Simulation summary

CuNi3O6 (space group R3); r2SCAN; shear elastic modulus 82 GPa; elastic modulus (E) 220 GPa
orthorhombic Li3MgZn (space group Cmcm); r2SCAN; shear elastic modulus 15 GPa; elastic modulus (E) 37 GPa
rhombohedral BiAs (space group R3m); r2SCAN+rVV10; shear elastic modulus 26 GPa; elastic modulus (E) 66 GPa
orthorhombic CaMg3O4 (space group Imm2); r2SCAN; shear elastic modulus 53 GPa; elastic modulus (E) 138 GPa
orthorhombic MnCo3Ge2 (space group Pmma); r2SCAN; shear elastic modulus 62 GPa; elastic modulus (E) 166 GPa
Zr4Si3Sb5 (space group P-4m2); r2SCAN; shear elastic modulus 78 GPa; elastic modulus (E) 187 GPa
orthorhombic ErCoRu (space group Imma); r2SCAN; shear elastic modulus 43 GPa; elastic modulus (E) 116 GPa
orthorhombic ZnFe2O4 (space group Imma); r2SCAN+U; shear elastic modulus 71 GPa; elastic modulus (E) 189 GPa; vs expt.: ZnFe2O4 (Fd-3m): shear modulus = 62.5 GPa (single crystal, Hill average of ultrasonic elastic constants of Watanabe et al.)
orthorhombic SrCu2O3 (space group Cmmm); r2SCAN+U; shear elastic modulus 52 GPa; elastic modulus (E) 134 GPa
CuHgMn2O6 (space group P1); r2SCAN+U; shear elastic modulus 37 GPa; elastic modulus (E) 103 GPa
orthorhombic Ti2Pd3 (space group Cmcm); r2SCAN; shear elastic modulus 41 GPa; elastic modulus (E) 114 GPa
Ti3In2 (space group P4/m); r2SCAN; shear elastic modulus 50 GPa; elastic modulus (E) 129 GPa